{"formula": "Nb5MoPt4", "sg": "P4/mmm", "xc": "SevenNet-l3i5 (machine-learned potential)", "volume [Å³ per atom]": 17}
{"formula": "Sc2CuGa3", "sg": "P3m1", "xc": "DFT (PBEsol)", "density of states within about 0.2 eV of the Fermi level [states/eV per atom]": 0.254, "shear modulus (Hill average) [GPa]": 68.31, "Young's modulus (Hill average) [GPa]": 165.6, "elastic constant C11 [GPa]": 196.1, "elastic constant C12 [GPa]": 73.40, "elastic constant C13 [GPa]": 47.39}
{"formula": "ordered CdSe0.2Te0.8", "sg": "I-4", "case": "shear strain of +2.25% between the [110] and [001] directions", "xc": "DFT-LDA", "calculated smallest direct gap [eV]": 0.380, "measured": "unstrained CdSe0.2Te0.8 (alloy, F-43m): band gap 1.43 eV (photoluminescence)"}
{"formula": "CaF2", "sg": "P6_3/mmc", "xc": "HSE06 hybrid DFT", "calculated band gap [eV]": 8.2, "measured": "CaF2 (Fm-3m): band gap 11.8 eV (indirect)"}
{"formula": "Au2CuIn", "sg": "Fm-3m", "xc": "PET-MAD-S 1.6 (machine-learned potential)", "lowest optical phonon at the zone centre (negative if imaginary) [cm⁻¹]": 70.92}
{"formula": "TiS2", "case": "2D sheet, biaxial strain ε∥ = +1%", "xc": "GFN1-xTB (tight binding)", "remark": "without LO-TO splitting", "highest zone-center phonon frequency [cm⁻¹]": 296}
{"formula": "Cu2Cr2O7", "sg": "C2/m", "xc": "r2SCAN meta-GGA", "density [g/cm³]": 4.143, "mean distance to the nearest neighbour [Å]": 1.720, "lattice constant a [Å]": 7.190, "lattice constant b [Å]": 8.228, "lattice constant c [Å]": 4.973, "β of the conventional cell [°]": 110.8}
{"formula": "HfZr2Pt4Ge2Si2", "sg": "Immm", "xc": "SOGGA", "volume [Å³ per atom]": 16}
{"formula": "rhombohedral V2O3", "case": "shear strain of +2.25% between the [0001] and [11-20] directions", "xc": "DFT (PBEsol)", "density of states within about 0.2 eV of the Fermi level [states/eV per atom]": 0.314, "spin polarisation near the Fermi level [%]": 23.15, "largest spin moment on one atom [μB]": 1.017, "measured": "unstrained V2O3 (R-3c): ordered moment 1.2 μB (for V)"}
{"formula": "V7Mo", "sg": "I4/mmm", "xc": "PET-OMat-S (machine-learned potential)", "bulk modulus [GPa]": 176}
{"formula": "ordered CsK0.5Rb0.5S3", "sg": "Cm", "xc": "HSE06 hybrid DFT", "volume [Å³ per atom]": 33}
{"formula": "Pb3HgTe4", "sg": "P4/mmm", "case": "at 8 GPa", "xc": "rMS-RPBEl", "reflectance at 589 nm [%]": 68.77, "extinction coefficient at 589 nm": 5.120, "refractive index at 193 nm": 1.376, "extinction coefficient at 193 nm": 1.729}
{"formula": "La4Co2ZnCd2", "sg": "Pm", "case": "(001) biaxial strain, ε = -3%", "xc": "r2SCAN meta-GGA", "lattice constant a [Å]": 7.321, "lattice constant b [Å]": 3.741, "lattice constant c [Å]": 8.363, "density [g/cm³]": 7.333, "mean distance to the nearest neighbour [Å]": 2.735, "shortest distance from Cd to its first shell of neighbours [Å]": 2.876}
{"formula": "RhPtAl2", "sg": "Fm-3m", "xc": "MACE-MPA-0 (machine-learned potential)", "formation energy [eV per atom]": -1.0}
{"formula": "ZrPt2SSe5", "sg": "P3m1", "xc": "mBEEF", "density of states within about 0.2 eV of the Fermi level [states/eV per atom]": 0.117}
{"formula": "Nb3SnGe5", "sg": "C2", "xc": "r2SCAN meta-GGA", "mean distance from the Nb site to its 10 nearest neighbours [Å]": 2.844}